DFT results

| Crystal | Symmetry | System | lab value | Method | Remark | Result |
|---|---|---|---|---|---|---|
| TlScSe₂ | I4/mcm | - | - | r2SCAN | - | harmonic mean of the directional hole effective masses 0.682 m₀ |
| wurtzite ZnS | P63mc | at 2.5 GPa | ZnS (P63mc) at ambient pressure: hole mass = 0.49 m_e (in the basal plane, top) | mBJ | - | harmonic mean of the directional hole effective masses 0.661 m₀ |
| Na₄H₃Cl | Pm3̄m | - | - | AM05 | - | harmonic mean of the directional hole effective masses 1.285 m₀ |
| 3C-SiC | F-43m | +2.4% uniaxial strain along [110], other dimensions held | unstrained SiC (3C, F-43m): hole mass = 0.45 m_e | rSCAN | - | harmonic mean of the directional hole effective masses 0.476 m₀; energy relative to the unstrained structure 9.465 meV per atom; uniaxial tensile stress (negative in compression) 12.08 GPa |
| zinc-blende beryllium sulphide | F4̄3m | at p = 3 GPa | - | WC | - | harmonic mean of the directional hole effective masses 0.448 m₀ |
| ordered In₀.₂₅Al₀.₇₅P | I4̄2m | - | - | LDA | - | harmonic mean of the directional hole effective masses 0.311 m₀ |
| lithium carbodiimide | I4/mmm | uniaxial strain ∥ [001]: +2% | - | r2SCAN | - | harmonic mean of the directional hole effective masses 1.135 m₀; energy relative to the unstrained structure 1.831 meV per atom; uniaxial tensile stress (negative in compression) 2.109 GPa |
| BaFCl | P4/nmm | in the unit cell of SrFCl | - | AM05 | - | harmonic mean of the directional hole effective masses 1.135 m₀ |
| AlB₂N₂P | P3m1 | - | - | BLYP | doubtful | harmonic mean of the directional hole effective masses 0.407 m₀ |
| zinc-blende indium(III) phosphide | - | at p = 2 GPa | InP (F-43m) at ambient pressure: hole mass = 0.6 m_e (298 K, density-of-states), shear modulus = 34.3 GPa (isotropic average of measured elastic constants), C11 = 102.2 GPa (single crystal, 298 K); InP (zincblende, F-43m) at ambient pressure: Young's modulus = 92 GPa (single crystal, 300 K, any direction within (111) plane, derived from measured elastic constants, ultrasound velocity), C12 = 56.1 GPa (300 K) | LDA | - | harmonic mean of the directional hole effective masses 0.132 m₀; polycrystalline shear modulus in the Voigt-Reuss-Hill approximation 33.64 GPa; VRH Young's modulus 88.50 GPa; c11 108.3 GPa; c12 65.77 GPa |
| ordered In₀.₅Al₀.₅N | R3̄m | +3.38% shear deformation between [11̄00] and [0001] | - | SCAN | doubtful | harmonic mean of the directional hole effective masses 0.679 m₀ |
| ScAgSe₂ | P3̄m1 | (0001) plane strained biaxially by +0.75% | - | LDA | - | harmonic mean of the directional hole effective masses 0.230 m₀ |
| BeZnS₂ | P4̄m2 | uniaxial [100] strain of -3.6%, laterally clamped | - | PBEsol | - | harmonic mean of the directional hole effective masses 0.433 m₀; energy relative to the unstrained structure 11.53 meV per atom; uniaxial tensile stress (negative in compression) -6.123 GPa |
| GaYN₂ | P4̄m2 | - | - | LAK | - | harmonic mean of the directional hole effective masses 1.504 m₀; polycrystalline shear modulus in the Voigt-Reuss-Hill approximation 38.30 GPa; VRH Young's modulus 104.9 GPa; c11 216.1 GPa; c12 56.77 GPa |
| CaMg2As2 | P-3m1 | - | - | r2SCAN | - | harmonic mean of the directional hole effective masses 0.285 m₀ |
| rhombohedral potassium niobium oxide | R3m | (0001) plane strained biaxially by -1.5% | - | LAK | doubtful | harmonic mean of the directional hole effective masses 1.690 m₀ |
| cubic strontium difluoride | Fm3̄m | - | - | SCAN | - | harmonic mean of the directional hole effective masses 2.254 m₀ |
| cubic aluminium arsenide | - | (110) plane strained biaxially by -1.6% | unstrained AlAs (F-43m): shear modulus = 42.4 GPa, Young's modulus = 116 GPa | PBEsol | - | harmonic mean of the directional hole effective masses 0.239 m₀; polycrystalline shear modulus in the Voigt-Reuss-Hill approximation 40.27 GPa; VRH Young's modulus 103.2 GPa; energy relative to the unstrained structure 5.507 meV per atom; half-trace of the in-plane stress tensor (compression negative) -2.415 GPa |
| ordered Mg₀.₅Zn₀.₅Te | P3m1 | - | - | LDA | - | harmonic mean of the directional hole effective masses 0.287 m₀ |
| aurous sulfide | Pn3̄m | at p = 4 GPa | - | r2SCAN | - | harmonic mean of the directional hole effective masses 0.422 m₀ |
| fluorite CdF2 | Fm-3m | +2.4% biaxial strain in the (001) plane | - | MS2 | doubtful | harmonic mean of the directional hole effective masses 2.682 m₀ |
| ordered Mg₀.₅Zn₀.₅O | P4/mmm | +2.4% (001) biaxial strain, out-of-plane dimension fixed | - | PW91 | - | harmonic mean of the directional hole effective masses 0.784 m₀; energy relative to the unstrained structure 11.24 meV per atom; half-trace of the in-plane stress tensor (compression negative) 7.451 GPa |
| 2H-AgGaO2 | P63/mmc | - | - | r2SCAN | doubtful | harmonic mean of the directional hole effective masses 1.318 m₀ |
| layered lithium niobite | - | - | - | r2SCAN | - | harmonic mean of the directional hole effective masses 0.632 m₀ |
| chalcopyrite silver gallium ditelluride | - | - | - | GLLB-SC | - | harmonic mean of the directional hole effective masses 0.140 m₀ |
| zircon-type lutetium orthoarsenate | - | in the unit cell of LuVO₄ | - | r2SCAN | doubtful | harmonic mean of the directional hole effective masses 3.338 m₀ |
| HfSiC₂ | R3m | uniaxial strain ∥ [0001]: +2% | - | LDA | doubtful | harmonic mean of the directional hole effective masses 1.178 m₀ |
| B1 magnesia | - | - | - | LDA | - | harmonic mean of the directional hole effective masses 0.846 m₀ |
| wurtzite zinc(II) oxide | - | at p = 7.5 GPa | ZnO (wurtzite, P63mc) at ambient pressure: hole mass = 0.59 m_e | r2SCAN | - | harmonic mean of the directional hole effective masses 0.577 m₀ |
| ordered AlSb₀.₂₅As₀.₇₅ | I4̄2m | - | - | PBE | - | harmonic mean of the directional hole effective masses 0.204 m₀ |
| GaBP₂ | P3m1 | (0001) plane strained biaxially by +2.4% | - | SCAN | - | harmonic mean of the directional hole effective masses 0.312 m₀; energy relative to the unstrained structure 14.13 meV per atom; half-trace of the in-plane stress tensor (compression negative) 5.749 GPa |
| LiPN₂ | I4̄2d | uniaxial strain ∥ [100]: +1% | - | PBE | doubtful | harmonic mean of the directional hole effective masses 1.214 m₀ |